{"formula": "NaLiAsPN4", "sg": "I-4", "case": "(100) surface, 12.4 Å film", "xc": "DFT (PBE)", "IP [eV]": 4.49}
{"formula": "YScN2", "sg": "P4/mmm", "case": "(110) surface, 7.0 Å film", "xc": "DFT (PBEsol)", "CBM depth below vacuum [eV]": 3.13}
{"formula": "CsLuS2", "sg": "R-3m, #166", "case": "(11-20) facet, 4.0 Å slab", "xc": "DFT (PBEsol)", "IP [eV]": 5.08}
{"formula": "MoSi2-type Cr2Al", "case": "(100) facet, 5.8 Å slab", "xc": "DFT (PBEsol)", "remark": "doubtful", "work function Φ [eV]": 4.06}
{"formula": "NbTiO4", "sg": "I-4m2, #119", "case": "(100) facet, 5.9 Å slab", "xc": "DFT (r2SCAN)", "density of states N(E) averaged over approximately E_F ± 0.2 eV [states/eV per atom]": 0.284, "spin polarization near E_F [%]": 36.00, "largest local magnetic moment (spin contribution) [μ_B]": 0.126}
{"formula": "ordered Cd0.5Zn0.5Te", "sg": "R3m, #160", "case": "(11-20) facet, 4.5 Å slab", "xc": "HSE06@PBE", "calculated band-gap energy [eV]": 2.82}
{"formula": "tetragonal WSi2", "sg": "I4/mmm", "case": "(001) surface, 7.8 Å film", "xc": "DFT (PBEsol)", "density of states N(E) averaged over approximately E_F ± 0.2 eV [states/eV per atom]": 0.585}
{"formula": "AuCuGe2", "sg": "P-3m1, #164", "xc": "DFT (PBEsol)", "density of states N(E) averaged over approximately E_F ± 0.2 eV [states/eV per atom]": 0.357, "mean Fermi speed [10⁵ m/s]": 9.837}
{"formula": "2H-SnS2", "sg": "P-3m1, #164", "case": "2D slab, 5L", "xc": "PBE+D3(BJ)", "hole effective mass (harmonic mean over directions) [m_0]": 1.933}
{"formula": "HfTiO4", "sg": "P-421m", "case": "(100) surface, 9.4 Å film", "xc": "DFT (PBEsol)", "γ_surf [J/m^2]": 1.03}
{"formula": "ordered InP0.6As0.4", "sg": "I-4m2, #119", "case": "(100) facet, 4.3 Å slab", "xc": "WC", "IP [eV]": 5.12}
{"formula": "GaAs", "case": "(110) facet, 16.0 Å slab", "experiment": "surface energy 0.86 J/m² (zinc-blende, (110) face)", "xc": "PBE+D3(BJ)", "remark": "doubtful: it includes the strain energy of another functional's geometry", "γ_surf [J/m^2]": 0.82}
{"formula": "NbIn3N4", "sg": "Pm-3m", "xc": "DFT (PBEsol)", "density of states N(E) averaged over approximately E_F ± 0.4 eV [states/eV per atom]": 0.377, "isotropic shear modulus μ (Hill approximation) [GPa]": 74.49, "VRH Young's modulus [GPa]": 198.2, "maximum zone-centre vibrational frequency of the computational cell [cm⁻¹]": 492.9, "formation energy referenced to the Fm-3m phases of InN and NbN [meV atom⁻¹]": 238.6}
{"formula": "ordered Ge0.9Si0.1", "sg": "R3m, #160", "case": "neutral Ge vacancy (V_{Ge}) (site 2 of 9), 30-atom host supercell, Si-rich regime", "xc": "rSCAN", "remark": "doubtful: it includes the strain energy of another functional's geometry", "formation enthalpy [eV]": 2.95}
{"formula": "ordered CsI0.75Br0.25", "sg": "Im-3m, #229", "xc": "MS2", "formation energy referenced to the Pm-3m phases of CsBr and CsI [meV atom⁻¹]": 11.41}
{"formula": "RuCoSi2Sb2", "sg": "R3m, #160", "xc": "DFT (PBEsol)", "density of states N(E) averaged over approximately E_F ± 0.2 eV [states/eV per atom]": 0.315}
{"formula": "Be3ZnSTeSe2", "sg": "Cm, #8", "case": "(010) facet, 7.6 Å slab", "xc": "MACE-MPA-0 (machine-learned potential)", "γ_surf [J/m^2]": 0.42}
{"formula": "CdHg2Te3", "sg": "Imm2, #44", "case": "(010) facet, 13.8 Å slab", "xc": "DFT (PBEsol)", "γ_surf [J/m^2]": 0.18}
{"formula": "Mn2CuAl", "sg": "Pmmm", "case": "(110) surface, 6.4 Å film", "xc": "DFT (PBEsol)", "γ_surf [J/m^2]": 1.89}
{"formula": "Sn4Re4AsS15", "sg": "P3m1, #156", "xc": "DFT-LDA", "density of states N(E) averaged over approximately E_F ± 0.4 eV [states/eV per atom]": 0.328}
{"formula": "CoNiF4", "sg": "Cmmm, #65", "case": "(010) facet, 13.3 Å slab", "xc": "r²SCAN+rVV10", "largest local magnetic moment (spin contribution) [μ_B]": 2.791}
{"formula": "rutile TiO2", "case": "(100) facet, 4.6 Å slab", "experiment": "TiO2 (rutile, P42/mnm): electron affinity 3.9 eV (approximate)", "xc": "DFT (PBEsol)", "CBM depth below vacuum [eV]": 4.68}
{"formula": "Co2B", "sg": "I4/mcm", "case": "(101) surface, 6.4 Å film", "xc": "DFT-LDA", "work function Φ [eV]": 4.79}
{"formula": "ordered LiBa0.5Sr0.5F3", "sg": "P4/mmm, #123", "xc": "DFT (PBEsol)", "static dielectric constant κ": 21.5}
{"formula": "ordered SrHf0.5Ti0.5O3", "sg": "I4/m, #87", "case": "(100) facet, 5.6 Å slab", "xc": "DFT (PBE)", "IP [eV]": 5.03}
{"formula": "Cd2ZnS2Se", "sg": "Imm2, #44", "case": "(010) facet, 8.3 Å slab", "xc": "PW91", "IP [eV]": 5.84}
{"formula": "K2PbSiTe4", "sg": "C2/m", "xc": "DFT-LDA", "density of states N(E) averaged over approximately E_F ± 0.4 eV [states/eV per atom]": 0.519}
{"formula": "paraelectric SbSI", "case": "Se substitutional on I (Se_{I}), 1/8 substitution", "experiment": "undoped SbSI (Pnma): band gap 1.9 eV (powder, room-temperature diffuse reflectance)", "xc": "mBJ", "calculated largest energy gap near the Fermi level [eV]": 1.259, "calculated ε(lowest unoccupied) − ε(highest occupied) [eV]": 0.584}
{"formula": "2H-AlP", "case": "(10-10) facet, 6.7 Å slab", "xc": "DFT-LDA", "IP [eV]": 5.89}
{"formula": "tetragonal rutile SnO2", "case": "(001) facet, 4.8 Å slab", "experiment": "SnO2 (P42/mnm): band gap 3.7 eV (n-type)", "xc": "HSE06@PBE", "calculated band-gap energy [eV]": 2.02}
{"formula": "SnBeS2", "sg": "Cm, #8", "case": "2D slab, 4L", "xc": "DFT-LDA", "remark": "doubtful", "IP [eV]": 6.24}
{"formula": "SnPbGe2Si2", "sg": "P1", "xc": "DFT (PBEsol)", "mass density [g/cm^3]": 5.638, "mean NN distance [Å]": 2.481, "mean separation ⟨d⟩ between tin and its 4 closest neighbors [Å]": 2.750, "mean separation ⟨d⟩ between lead and its 4 closest neighbors [Å]": 2.792}